Calculated properties

Within PBE+D3(BJ), trigonal NbS3SeTa (space group P3m1) is found to have a lattice parameter a of 3.332 Å, a unit-cell edge length c of 12.11 Å, a mass density of 6.404 g cm⁻³, a mean distance to the closest neighbouring atom of 2.487 Å, a minimum distance from Ta to its nearest neighbors of 2.456 Å and a longest center-to-vertex distance in the Ta coordination polyhedron of 2.596 Å. A sheet of CuAlPBr was studied in GGA-PBE, where its lattice parameter a equals 3.925 Å, its mean distance to the closest neighbouring atom equals 2.360 Å, its thickness between the outermost atoms equals 3.696 Å, its minimum distance from Al to its nearest neighbors equals 2.221 Å and its longest center-to-vertex distance in the Al coordination polyhedron equals 2.221 Å. Within PBE+U, orthorhombic Co2Cr2Na3O8 (space group Pmmn) is found to have a lattice parameter a of 2.942 Å, a lattice constant b of 11.02 Å and a unit-cell edge length c of 10.06 Å. Li4Sr (space group P63/mmc) was studied in GGA-PBE, where its lattice parameter a equals 10.57 Å, its unit-cell edge length c equals 8.512 Å, its mass density equals 1.395 g cm⁻³, its mean distance to the closest neighbouring atom equals 3.052 Å, its minimum distance from Sr to its nearest neighbors equals 3.676 Å and its longest center-to-vertex distance in the Sr coordination polyhedron equals 4.389 Å. orthorhombic Fe2Ni2Pd3Pt (space group Pmm2) was studied in GGA-PBEsol, where its lattice parameter a equals 3.717 Å, its lattice constant b equals 3.752 Å, its unit-cell edge length c equals 7.446 Å, its mass density equals 11.89 g cm⁻³, its mean distance to the closest neighbouring atom equals 2.582 Å and its minimum distance from Pd to its nearest neighbors equals 2.535 Å. chalcopyrite CuInSe2 (space group I-42d) (at 2 GPa) was studied in GGA-PBE, where its lattice parameter a equals 5.801 Å, its unit-cell edge length c equals 11.68 Å, its mass density equals 5.684 g cm⁻³, its mean distance to the closest neighbouring atom equals 2.468 Å, its minimum distance from Se to its nearest neighbors equals 2.413 Å and its longest center-to-vertex distance in the Se coordination polyhedron equals 2.631 Å. Experiment gives CuInSe2 (chalcopyrite, I-42d) at ambient pressure a density of 5.65 g/cm³. Experiment gives CuInSe2 (tetragonal, I-42d) at ambient pressure a = 5.782, c = 11.62 Å. trigonal La2LuO6Y (space group P3m1) (-0.5% strain applied along the [0001] axis) was studied in GGA-PBE, where its lattice parameter a equals 3.802 Å, its unit-cell edge length c equals 12.00 Å, its mass density equals 7.048 g cm⁻³, its mean distance to the closest neighbouring atom equals 2.314 Å, its minimum distance from O to its nearest neighbors equals 2.175 Å and its longest center-to-vertex distance in the O coordination polyhedron equals 3.118 Å. monoclinic CaCr4O7 (space group C2/c) was studied in PBE+U, where its lattice parameter a equals 13.59 Å, its lattice constant b equals 9.912 Å, its unit-cell edge length c equals 5.323 Å and its angle between the a and c axes of the conventional cell equals 105.7 °. orthorhombic Ag2CoNi (space group Pmm2) (under 12 GPa) was studied in GGA-PBEsol, where its lattice parameter a equals 2.593 Å, its lattice constant b equals 4.258 Å, its unit-cell edge length c equals 4.637 Å, its mass density equals 10.81 g cm⁻³ and its mean distance to the closest neighbouring atom equals 2.563 Å. Within rev-vdW-DF2, monoclinic Ge3Se2SnTe2 (space group Pm) is found to have a lattice parameter a of 4.476 Å, a lattice constant b of 4.131 Å, a unit-cell edge length c of 11.65 Å, a mass density of 5.778 g cm⁻³, a mean distance to the closest neighbouring atom of 2.709 Å and an angle between the a and c axes of the conventional cell of 91.01 °. NbFe6Ge6 (space group P6/mmm) was studied in GGA-PBE, where its lattice parameter a equals 5.036 Å and its unit-cell edge length c equals 8.070 Å. In experiments on NbFe6Ge6 (P6/mmm), a = 5.032, c = 8.047 Å (powder X-ray diffraction). orthorhombic CHf2Mo2N (space group Cmmm) ((010) biaxial strain, ε = +2%) was studied in GGA-PBEsol, where its lattice parameter a equals 7.112 Å, its lattice constant b equals 7.471 Å, its unit-cell edge length c equals 3.174 Å, its mass density equals 11.32 g cm⁻³, its mean distance to the closest neighbouring atom equals 2.153 Å and its minimum distance from Mo to its nearest neighbors equals 2.128 Å. rhombohedral Nb2O6Pb (space group R3) ((0001) biaxial strain, ε = +1%) was studied in GGA-PBE, where its lattice parameter a equals 10.74 Å, its unit-cell edge length c equals 11.83 Å, its mass density equals 6.189 g cm⁻³, its mean distance to the closest neighbouring atom equals 1.974 Å, its minimum distance from O to its nearest neighbors equals 1.819 Å and its longest center-to-vertex distance in the O coordination polyhedron equals 2.340 Å. In experiments on unstrained Nb2O6Pb (phase not stated), the density is 6.6 g/cm³ (298 K). orthorhombic GeNi (space group Pnma) ((001) biaxial strain, ε = -1.2%) was studied in GGA-PBEsol, where its lattice parameter a equals 5.234 Å, its lattice constant b equals 3.418 Å, its unit-cell edge length c equals 5.819 Å, its mass density equals 8.380 g cm⁻³, its mean distance to the closest neighbouring atom equals 2.318 Å and its minimum distance from Ni to its nearest neighbors equals 2.318 Å. Experimentally, GeNi (Pnma) has a = 5.4, b = 3.45, c = 5.85 Å (powder, X-ray diffraction, on the paper's own axes). trigonal Al2Si2Y (space group P-3m1) was studied in GGA-PBEsol, where its lattice parameter a equals 4.176 Å, its unit-cell edge length c equals 6.494 Å, its mass density equals 3.369 g cm⁻³ and its mean distance to the closest neighbouring atom equals 2.581 Å. Experimentally, Al2Si2Y (P-3m1) has a = 4.195, c = 6.581 Å (powder, X-ray diffraction). Within GGA-PBEsol, tetragonal WSi2 (space group I4/mmm) (-0.5% biaxial strain in the (001) plane) is found to have a lattice parameter a of 3.188 Å, a unit-cell edge length c of 7.835 Å, a mass density of 10.01 g cm⁻³, a mean distance to the closest neighbouring atom of 2.599 Å, a minimum distance from W to its nearest neighbors of 2.601 Å and a longest center-to-vertex distance in the W coordination polyhedron of 2.619 Å. Measurements on unstrained WSi2 (C11, I4/mmm) find a = 3.211, c = 7.868 Å. Measurements on unstrained WSi2 (C11b, I4/mmm) find a density of 9870 kg/m³, or 9.87 g/cm³. Within GGA-PBE, monoclinic CoIr2RuSi8 (space group P2/m) (+3% strain applied along the [010] axis) is found to have a lattice parameter a of 6.865 Å, a lattice constant b of 4.001 Å, a unit-cell edge length c of 6.893 Å, a mass density of 7.156 g cm⁻³, a mean distance to the closest neighbouring atom of 2.373 Å and a minimum distance from Ru to its nearest neighbors of 2.415 Å. Within GGA-PBE, Ta3NbAs3P (space group C2) (+0.8% biaxial strain in the (001) plane) is found to have a lattice parameter a of 4.901 Å, a lattice constant b of 11.75 Å, a unit-cell edge length c of 4.844 Å, a mass density of 10.62 g cm⁻³, a mean distance to the closest neighbouring atom of 2.590 Å and a minimum distance from As to its nearest neighbors of 2.608 Å. orthorhombic B2CoFe (space group Amm2) (+2% strain applied along the [100] axis) was studied in GGA-PBE, where its lattice parameter a equals 3.062 Å, its lattice constant b equals 2.838 Å, its unit-cell edge length c equals 7.275 Å, its mass density equals 7.167 g cm⁻³, its mean distance to the closest neighbouring atom equals 1.973 Å and its minimum distance from B to its nearest neighbors equals 1.858 Å. Within GGA-PBEsol, WSiC2 (space group P3m1) is found to have a lattice parameter a of 3.080 Å, a unit-cell edge length c of 11.09 Å, a mass density of 8.597 g cm⁻³ and a mean distance to the closest neighbouring atom of 1.921 Å. Within PBE+U, monoclinic Cs2Fe3K2O6 (space group C2/m) is found to have a lattice parameter a of 10.30 Å, a lattice constant b of 6.448 Å, a unit-cell edge length c of 8.234 Å and an angle between the a and c axes of the conventional cell of 92.00 °. Within GGA-PBEsol, orthorhombic As3AuLa2Si3 (space group Amm2) (under 1 GPa) is found to have a lattice parameter a of 4.236 Å, a lattice constant b of 4.080 Å, a unit-cell edge length c of 22.11 Å, a mass density of 6.811 g cm⁻³, a mean distance to the closest neighbouring atom of 2.565 Å and a mean distance between the As site and its first-shell neighbors of 2.769 Å. Within GGA-PBE, Mn3Ni6InGa2 (space group P-3m1) is found to have a lattice parameter a of 4.154 Å, a unit-cell edge length c of 10.27 Å, a mass density of 8.346 g cm⁻³, a mean distance to the closest neighbouring atom of 2.485 Å, a minimum distance from Mn to its nearest neighbors of 2.473 Å and a longest center-to-vertex distance in the Mn coordination polyhedron of 2.978 Å. Within GGA-PBEsol, monoclinic HfN3Ti2 (space group C2/m) ((001) biaxial strain, ε = +1.5%) is found to have a lattice parameter a of 13.50 Å, a lattice constant b of 3.104 Å, a unit-cell edge length c of 6.044 Å, a mass density of 8.527 g cm⁻³, a mean distance to the closest neighbouring atom of 2.125 Å and a minimum distance from Ti to its nearest neighbors of 2.069 Å. ScMn5Sn2C2 (space group I4/mmm) (+1.5% biaxial strain in the (110) plane) was studied in GGA-PBE, where its lattice parameter a equals 5.754 Å, its unit-cell edge length c equals 8.704 Å, its mass density equals 6.701 g cm⁻³, its mean distance to the closest neighbouring atom equals 2.226 Å, its minimum distance from Mn to its nearest neighbors equals 2.004 Å and its longest center-to-vertex distance in the Mn coordination polyhedron equals 2.081 Å. triclinic BO4P (space group P1) was studied in GGA-PBEsol, where its lattice parameter a equals 4.459 Å, its lattice constant b equals 4.524 Å, its unit-cell edge length c equals 10.21 Å, its mass density equals 2.910 g cm⁻³, its mean distance to the closest neighbouring atom equals 1.462 Å and its minimum distance from O to its nearest neighbors equals 1.339 Å. When BO4P (high-cristobalite type, I-4) is measured, the density is 2.76 g/cm³ (flotation). monoclinic Co7CuNb4 (space group P2/m) was studied in GGA-PBE, where its lattice parameter a equals 4.750 Å, its lattice constant b equals 4.793 Å, its unit-cell edge length c equals 6.746 Å, its mass density equals 9.166 g cm⁻³, its mean distance to the closest neighbouring atom equals 2.493 Å and its angle between the a and c axes of the conventional cell equals 90.70 °. Cr2AlNbSe6 (space group R3) was studied in GGA-PBEsol, where its lattice parameter a equals 6.356 Å, its unit-cell edge length c equals 16.80 Å, its mass density equals 5.912 g cm⁻³ and its mean distance to the closest neighbouring atom equals 2.494 Å. Within GGA-PBE, tetragonal Al3Cu2Rh (space group P4mm) (under 1.5 GPa) is found to have a lattice parameter a of 2.831 Å, a unit-cell edge length c of 10.63 Å, a mass density of 6.061 g cm⁻³, a mean distance to the closest neighbouring atom of 2.575 Å and a mean bond length between the Rh site and its 12 nearest neighbours of 2.658 Å. cubic BaMn3Ni4O12 (space group Im-3) was studied in PBE+U, where its lattice parameter a equals 7.480 Å. B2 ClCs ((111) biaxial strain, ε = -1%) was studied in GGA-PBEsol, where its lattice parameter a equals 4.048 Å, its mass density equals 4.215 g cm⁻³, its mean distance to the closest neighbouring atom equals 3.491 Å, its minimum distance from Cl to its nearest neighbors equals 3.491 Å, its longest center-to-vertex distance in the Cl coordination polyhedron equals 3.550 Å and its (111) out-of-plane strain equals 0.893 %. Experimentally, unstrained ClCs (ClCs type, Pm-3m) has a = 4.11 Å (298 K). Experimentally, unstrained ClCs (cubic, Pm-3m) has a density of 3.97 g/cm³. Within GGA-PBE, orthorhombic Ge3NaP3 (space group Pmc2_1) ((001) biaxial strain, ε = -3%) is found to have a lattice parameter a of 3.560 Å, a lattice constant b of 8.246 Å, a unit-cell edge length c of 10.83 Å, a mass density of 3.488 g cm⁻³, a mean distance to the closest neighbouring atom of 2.443 Å and a minimum distance from P to its nearest neighbors of 2.342 Å. In the lab, Ge3NaP3 (Pmc21) shows a = 3.628, b = 8.407, c = 10.332 Å (93 K, diffraction, on the paper's own axes).